Fr2MnI2Cl4 (I4/mmm, tetragonal), -0.5% biaxial strain in the (001) plane; optB88-vdW+U; magnetic moment per atom: 0.3 μB/atom
GeV2C2Sn (P3m1, trigonal); TPSS (remark: doubtful: the cells may be in different spin or electronic states, so their differences needn't come from the stated change); magnetic moment per atom: 0.2 μB/atom
Fe2Ni2In (R-3m, rhombohedral); DFT-PBEsol; magnetic moment per atom: 1.2 μB/atom
LiVI3 (P63/mmc, hexagonal); PBEsol+SOC (remark: not the ground state); magnetic moment per atom: 0.6 μB/atom
ZrVI6 (P-31m); v2-sregTM (remark: not the ground state); magnetic moment per atom: 0.4 μB/atom
CrCuSi2Te6 (R3, rhombohedral); r2SCAN+D3(BJ); magnetic moment per atom: 0.2 μB/atom
AlB2-type CrB2, +0.75% shear strain between [1-100] and [11-20]; r2SCAN+SOC; magnetic moment per atom: 0.7 μB/atom
MoV2S6 (R-3), on the lattice of MoSn2S6; HISS; magnetic moment per atom: 0.4 μB/atom
rutile CrO2 (P42/mnm); AM05 (remark: not the ground state); magnetic moment per atom: 0.0 μB/atom [observed: saturation moment per atom 0.67 μB (approximate)]
FeCuN (P4/nmm), at 12 GPa; LAK; magnetic moment per atom: 1.2 μB/atom
TiNi6Cd (P4/mmm, tetragonal); DFT (r2SCAN); magnetic moment per atom: 0.2 μB/atom
TiN (P-6m2); AM05+SOC; magnetic moment per atom: 0.2 μB/atom
Ag2MnPbTe4 (I-42m, tetragonal); WC; magnetic moment per atom: 0.4 μB/atom
WFe4 (I4/mmm, tetragonal); DFT (LDA); magnetic moment per atom: 1.6 μB/atom
Mn3Ga2Al (Cmmm, orthorhombic), +1.5% shear strain between [010] and [001]; r2SCAN+rVV10; magnetic moment per atom: 1.4 μB/atom
EuC2 (I4/mmm, tetragonal); mBEEF; magnetic moment per atom: 2.3 μB/atom [observed: EuC2 (C2/c): saturation moment per atom 2.233 μB (ceramic, 2.5 K, vibrating sample magnetometry up to 14 T)]
CdMoF6 (R-3, rhombohedral), on the lattice of ZnMoF6; hybrid DFT (HSE06); magnetic moment per atom: 0.2 μB/atom
InTi2AlSb4 (R3m); hybrid DFT (HSE06); magnetic moment per atom: 0.3 μB/atom
ε-Mn4N, +1.5% uniaxial strain along [001], other dimensions held; r2SCAN+rVV10; magnetic moment per atom: 2.8 μB/atom [observed: unstrained Mn4N (Pm-3m): saturation moment per atom 0.2 μB (0 K)]
V4GeSn3 (P-43m, cubic); r2SCAN+SOC (remark: not the ground state); magnetic moment per atom: 1.4 μB/atom
CaCo3ZnAl (P2/m, monoclinic); r2SCAN+rVV10; magnetic moment per atom: 0.7 μB/atom
CsRbNiO2 (Cmcm, orthorhombic); PBEsol+SOC; magnetic moment per atom: 0.4 μB/atom
TaPd2Ni (P4/mmm, tetragonal); HSE03; magnetic moment per atom: 0.3 μB/atom
L10 CoPt (P4/mmm), -2.4% uniaxial strain along [110]; DFT (r2SCAN); magnetic moment per atom: 1.2 μB/atom [observed: unstrained CoPt (P4/mmm): net moment 1.2 μB/atom]